Computed values

- SnHgSe2 (space group Cm): r2SCAN average volume per atom 30.1 A^3/atom
- TiRh4Zn2Ge (space group I4mm): SevenNet-l3i5 (machine-learned potential) average volume per atom 14.1 A^3/atom
- Li2BaAsP (space group I4mm): SCAN0 calculated band gap Eg 1.75 eV
- C7H3F2N (space group P21/m), pressure: 3 GPa: r2SCAN+D3(BJ) average volume per atom 9.7 A^3/atom; vs lab value: C7H3F2N (P21/m) at ambient pressure: volume = 11.80 Å³/atom (172 K, diffraction)
- ordered HgGe0.5Si0.5P2 (space group I-4): PBEsol electron effective mass m* 0.06 m_e
- Zr3TaSi2 (space group P-3m1): PET-OMat-S (machine-learned potential) heat of formation -0.49 eV per atom
- W3ZrS7Te (space group P3m1): LDA (remark: doubtful: it includes the strain energy of another functional's geometry) heat of formation -0.98 eV per atom
- Ti3Co3GeSi2 (space group P-6), +1.5% uniaxial strain parallel to [0001]: r2SCAN unit-cell edge length a 6.008 Å, length of lattice vector c 3.751 Å, calculated density 6.360 g/cc, average nearest-neighbor distance 2.405 Å, smallest first-neighbour distance of silicon 2.304 Å, maximum first-shell bond length around silicon 2.611 Å
- Be2Hg2ZnTe5 (space group I-4m2): mTASK electron effective mass m* 0.17 m_e
- PtIr3Al4 (space group Im-3m): r2SCAN (remark: doubtful: the cell is unstable against strain in DFT) second-order elastic constant C11 159.7 GPa, second-order elastic constant C12 278.0 GPa, second-order elastic constant C44 125.4 GPa
- AgCd2AlTe4 (space group I-42m): HSE06 heat of formation -0.54 eV per atom
- NaCaLuH6 (space group P-6), -0.8% (11-20) biaxial strain: MN15 calculated band gap Eg 6.00 eV
- Ta3P4 (space group Immm): r2SCAN calculated density 10.21 g/cc, average nearest-neighbor distance 2.537 Å, unit-cell edge length a 3.293 Å, cell parameter along the b axis 3.319 Å, length of lattice vector c 19.84 Å, average P-site bond length (first coordination sphere) 2.534 Å
- KV2S2O (space group P4/mmm), -0.8% (001) biaxial strain: r2SCAN calculated band gap Eg 0.00 eV
- IrPt (space group I41/amd): PBEsol bulk modulus B 338 GPa; vs lab value: Ir0.5Pt0.5 (fcc solid solution, Fm-3m): bulk modulus = 321 GPa (300 K, synchrotron XRD in diamond anvil cell)
- Li2SnI4 (space group P-1), P-1 order: HSE12 calculated band gap Eg 3.12 eV
- YIn2AlP4 (space group I4/mmm): SCAN+rVV10 density of electronic states g(E) within roughly 0.2 eV on either side of the Fermi level 0.269 states/eV per atom
- NiAs-type MgS (space group P63/mmc): PBEsol average volume per atom 17.5 A^3/atom; vs lab value: MgS (Fm-3m): volume = 17.61 Å³/atom (diffraction)
- sanmartinite (ZnWO4), +1% (010) biaxial strain: PET-MAD-S 1.6+D3(BJ) (machine-learned potential) average volume per atom 10.9 A^3/atom; vs lab value: unstrained ZnWO4 (P2/c): volume = 11.07 Å³/atom (293 K, diffraction)
- Lu5Se4S (space group I4/mmm), -3% biaxial strain in the (001) plane: PET-MAD-S 1.6 (machine-learned potential) average volume per atom 20.5 A^3/atom
- ordered Sb2S1.5SeTe0.5 (space group P3m1), -1.5% uniaxial strain parallel to [1-100]: HSE06+D3 average lateral strain 0.492 %
- ordered ZrIrSi0.75Ge0.25 (space group Pm), -4.5% uniaxial strain parallel to [100]: HSE06 calculated band gap Eg 0.00 eV
- CoAgSn2 (space group P-3m1): PET-OMat-S (machine-learned potential) second-order elastic constant C44 33.40 GPa, Poisson's ratio from the Hill-averaged bulk and shear moduli 0.346, longitudinal sound velocity vl (polycrystalline) 3.686 km/s, isotropic aggregate VS 1.790 km/s, ΘD (elastic) 219.4 K
- Ca2MgPt4Ge3 (space group P-4m2): HISS density of electronic states g(E) within roughly 0.2 eV on either side of the Fermi level 0.434 states/eV per atom
- CaAgBi (space group P63mc), at 6 GPa: LDA+SOC average volume per atom 22.5 A^3/atom
- Li6Cu2In (space group Immm), lattice fixed to that of Cu2Au6In: r2SCAN density of electronic states g(E) within roughly 0.2 eV on either side of the Fermi level 0.328 states/eV per atom
- ordered In0.875Ga0.125P0.25As0.75 (space group Pmm2), -1% (001) biaxial strain: PBEsol strain energy Es 1.423 meV atom⁻¹, mean in-plane stress σ∥ (positive = tensile) -0.837 GPa
- anatase TiO2 (space group I41/amd), -2% (001) biaxial strain: PBEsol+U strain energy Es 8.901 meV atom⁻¹, mean in-plane stress σ∥ (positive = tensile) -6.012 GPa
- akimotoite (MgSiO3) (space group R-3), -3% uniaxial strain along [1-100]: PET-OMAD-S (machine-learned potential) strain energy Es 9.382 meV atom⁻¹, uniaxial tensile stress (negative in compression) -11.37 GPa
- Mg2Au3Ag4 (space group C2/m): SevenNet-0 (machine-learned potential) lowest zone-centre optic mode frequency (negative when imaginary) 44.40 cm-1
- FeRh2Ga3 (space group P4/mmm): r2SCAN density of electronic states g(E) within roughly 0.2 eV on either side of the Fermi level 0.292 states/eV per atom, GH 100.0 GPa, VRH Young's modulus 259.2 GPa, second-order elastic constant C11 332.7 GPa, second-order elastic constant C12 149.9 GPa, second-order elastic constant C13 150.5 GPa
- SbPbF7 (space group P-1): LDA (remark: doubtful) harmonic mean of the directional hole effective masses 2.939 m_e